## Sn2Ge3Si7 in P3m1, #156, neutral antisite germanium on the silicon sublattice (site 7 of 7), 36-atom cell, from the pure elements
GGA-PBEsol results
formation energy E_f: -0.06 eV

## VCo3 in I4/mmm, #139
rev-vdW-DF2 results
density of states within about 0.2 eV of the Fermi energy: 1.157 states/eV per atom
average band velocity magnitude at EF: 2.313 10⁵ m/s
degree of spin polarisation around EF: -17.35 %
highest spin moment of any atom: 0.906 μB

## Ga3AlAs4 in R3m, #160, (11-20) surface, 6.0 Å film
GGA-PBEsol results
ionisation energy: 5.10 eV

## CdZnCl4 in C2/m, #12, nanosheet, 1 layer
PBE+D3(BJ) results
energy of cleavage: 0.19 J m-2

## Mn3Sn, (0001)-cut slab, about 8 Å thick, with Fe for the outermost Mn
GGA-PBE results
calculated VBM–CBM gap: 0.00 eV

## CaCl2, (111) film, about 8 Å thick
r²SCAN results
ionisation energy: 7.68 eV

## WMo2Si6 in C222, #21, (001) surface, 6.6 Å film
rSCAN results
WF: 4.29 eV

## RuCuAl4 in P4/mmm, #123, neutral missing ruthenium atom, 24-atom cell
GGA-PBE results
avg. 1NN radial relaxation around the defect (+ outward, − inward): -0.056 Å
maximum host-atom displacement Δr_max: 0.061 Å

## Ru2B3 in P63/mmc, #194
SCAN results
density of states within about 0.4 eV of the Fermi energy: 0.202 states/eV per atom

## Rb2CaH4, (001)-cut slab, about 15 Å thick, with F for the outermost H
r²SCAN results
ionisation energy: 3.87 eV

## Ta2O5 in Cmmm, #65, (010) surface, 19.5 Å film
HSE06@PBE results
calculated direct gap Eg,dir: 3.873 eV
observed: bulk Ta2O5 (Amm2): band gap 4.0 eV (powder, diffuse reflectance)

## CdHgTe2 in P3m1, #156, (11-20) surface, 11.7 Å film
HSE results
calculated VBM–CBM gap: 1.51 eV